Calculated properties

Crystal, Space group, System, Functional, Average volume per atom [Å^3/atom], measured
CsInBiH, P3m1, +2% biaxial strain in the (0001) plane, MACE-MPA-0 (machine-learned potential), 34.4, -
triclinic C20H20AsF6O4S12, "P-1, no. 2", at p = 2 GPa, rVV10, 10.8, "C20H20AsF6O4S12 (P-1) at ambient pressure: volume 12.47 Å³/atom (293 K, diffraction)"
Ga5AsSe4, Immm, -, DFT-HSE06, 20.0, -
tetragonal SeO3, "P-421c, no. 114", -, r2SCAN+D3(BJ), 14.6, volume 15.32 Å³/atom (diffraction)
orthorhombic Cs4Au2AsP, "Amm2, no. 38", -, DFT-HSE06, 36.7, -
tetragonal Nb2IrGe2, "P4/mbm, no. 127", -, MACE-MPA-0 (machine-learned potential), 16.1, -
Eu4MgZn3Ge4, Imm2, -, DFT-PBEsol, 21.6, -
C6H4O4, P21/c, -, rVV10, 9.7, -